DFT (PBE) gives NiBO3 [R-3] (compare: mixture) a PBE-optimized volume of 8.49 Å3/atom, a GGA-PBE formation energy E_form of -1.488 eV/atom and a PBE maximum on-site magnetic moment of 1.34 μB.
hybrid DFT (HSE06) predicts that CsCdSbSe3 [Ama2] has a calculated E_g^dir of 2.83 eV.
PBEsol+U+V (U and V by linear response) predicts that RbBe3FeF9 [P-6] (element: Fe) has a largest atomic magnetic moment from PBEsol+U+V of 3.46 μB.
r2SCAN+U predicts that AgMnF3 [Pmn21] has a formation energy of -2.20 eV/atom.
r2SCANh predicts that K2CuTaSe4 [Fddd] has a magnetic moment per atom of 0.00 μB per atom.
hybrid DFT (HSE06) predicts that BaNiP2 [Pmma] has a calculated bandgap energy of 0.96 eV.
DFT (PBE) predicts that MnRh3As [P4/nmm] has a mean atomic volume of 14.9 Å3/atom.
DFT (r2SCAN) gives Lu3Cd [P63/mmc] a site magnetic moment (max.) of 0.11 μB, a μ_0M_s of 0.06 T, a magnitude of the spin polarization at the Fermi level of 45 % and an energetic preference for ferromagnetism over the lowest-lying alternative ordering of 1.3 meV per magnetic atom.
DFT (r2SCAN) gives RaNbF6 [R-3m] a ρ of 5.62 g/cm3, an energy above the convex hull of competing phases of -46 meV per atom and a cohesive energy E_c of 5.29 eV/atom.
hybrid DFT (HSE06) gives Al2SiCN2 [R3m] a calculated bandgap energy of 2.72 eV.
hybrid DFT (HSE06) predicts that BaPb2O3 [Cm] has a calculated bandgap energy of 2.10 eV.
DFT (r2SCAN) predicts that Rh5Ga2Si [Pbam] has a ρ of 10.52 g/cm3, an energy above the convex hull of competing phases of -33 meV per atom, a cohesive energy E_c of 5.37 eV/atom and a DOS at the Fermi level of 0.42 per eV per atom.
DFT (r2SCAN) gives GdAg4Si2 [Cmmm] a site magnetic moment (max.) of 7.11 μB, a μ_0M_s of 0.00 T, a magnitude of the spin polarization at the Fermi level of 0.0 % and an energetic preference for ferromagnetism over the lowest-lying alternative ordering of -12 meV per magnetic atom.
DFT (r2SCAN) predicts that Li5Ga2Al3O10 [R3m] has a formation energy of -2.63 eV/atom.
DFT (r2SCAN) gives Mn4TlAs3 [P4/mmm] a magnetic moment per atom of 0.00 μB per atom.
DFT (r2SCAN) predicts that LaRhNH [Pmmm] has a formation energy of -0.83 eV/atom.
vdW-DF-cx predicts that Ca2MgSnS4 [P4/mmm] has a magnetic moment per atom of 0.00 μB per atom.
DFT (r2SCAN) predicts that MnTl2Bi2 [Ibam] has a ρ of 9.87 g/cm3, an energy above the convex hull of competing phases of 89 meV per atom, a cohesive energy E_c of 2.34 eV/atom and a DOS at the Fermi level of 0.42 per eV per atom.
DFT (PBE) predicts that cesium chloride [Cmmm] has a mean atomic volume of 76.8 Å3/atom. Experimentally, CsCl (Pm-3m) has a volume of 35.04 Å³/atom (diffraction).
r2SCAN+U gives UOCl [P4/nmm] a mean atomic volume of 18.9 Å3/atom.
DFT (r2SCAN) predicts that TcO(SO4)·H2O [C2/m] has a calculated bandgap energy of 1.22 eV.
r2SCAN+rVV10 gives Co3CrO4(OH)4 [P212121] a magnetic moment per atom of 0.00 μB per atom.
diffusion Monte Carlo on cohesion (with LDA's fixed nodes, against r2SCAN) predicts that CsIO4 [Pnma] has a diffusion Monte Carlo correction to the cohesive energy of -0.09 eV/atom.
DFT (r2SCAN) gives Li2Eu2SbAs [P21/m] a formation energy of -1.15 eV/atom.